crystal	symmetry	system	observed	method	remark	result
CSe2	P42/mnm	starting from the P41212 structure	-	r²SCAN+D3(BJ)	-	energy per atom referenced to the P42/mnm structure -7.17 meV/atom
O3SrZr	R-3	-	O3SrZr (Pnma): volume 13.79 Å³/atom (diffraction)	mBEEF	-	volume 15 Å³ per atom
BeSe2Te2Zn3	Pmm2	-	-	PBEsol	-	unit-cell edge length a 4.050 Å; b lattice parameter 4.064 Å; c-axis lattice parameter 11.49 Å; D_calc 5.431 g/cm³; mean NN distance 2.454 Å
In4O11Ta2	P-1	-	-	M05	-	computed lowest direct bandgap 4.282 eV
AlSiSb	P-3m1	-	-	r²SCAN+rVV10	-	density of states within about 0.2 eV of the Fermi energy 0.036 states/eV per atom
AlMn3Ta2	Cmmm	-	-	PBEsol	-	density of states within about 0.2 eV of the Fermi energy 0.744 states/eV per atom; spin polarization near EF -73.02 %; maximum spin magnetic moment on a single atom 0.786 Bohr magnetons
CoIr2MoSi3Ta2	Amm2	-	-	PBEsol	-	D_calc 13.06 g/cm³; mean NN distance 2.416 Å; unit-cell edge length a 3.796 Å; b lattice parameter 10.60 Å; c-axis lattice parameter 6.228 Å; avg. NN distance at the Ta site (15 neighbors) 2.902 Å
Ga3Al5P7As	R3m	+1.5% biaxial strain in the (0001) plane	-	HSE06	-	volume 21 Å³ per atom
B3Ga2N6Sc	P-62m	-	-	PET-OMat-S+D3(BJ) (machine-learned potential)	doubtful: it relaxed to a cell whose proportions differ from the given one's by over 8%	lowest optical phonon frequency at Γ (imaginary shown as negative) -361.4 cm-1
Pb7S6Se	R-3	-	-	PET-MAD-S 1.6 (machine-learned potential)	-	G_VRH 26.53 GPa; Hill Young's modulus EH 68.55 GPa; elastic stiffness constant C11 89.05 GPa; elastic stiffness constant C12 31.58 GPa; elastic stiffness constant C13 44.42 GPa; elastic stiffness constant C33 75.25 GPa
NaCdCl3	R-3	on the lattice of NaCdBr3	-	DD-PBE0	-	computed energy band gap 6.3 eV
InTe6Y3	R3m	-	-	r²SCAN+D3(BJ)	-	volume 34 Å³ per atom
AgCuCdSiS4	I-4	-	-	BLYP	-	CBM effective mass 0.16 m₀
O8Si3Ti	P2/m	(001) in-plane biaxial strain of +0.5%	-	r2SCAN	-	orientationally averaged effective hole mass (harmonic average) 1.520 m₀; E(ε) − E(0) 0.592 meV/atom; avg. in-plane stress (+ = tension) 2.582 GPa
LaCdPS	R-3m	-	-	SOGGA	-	volume 24 Å³ per atom
ordered Hg0.6Zn0.4S0.4Te0.6	Imm2	-	-	HSE06	-	computed energy band gap 0.5 eV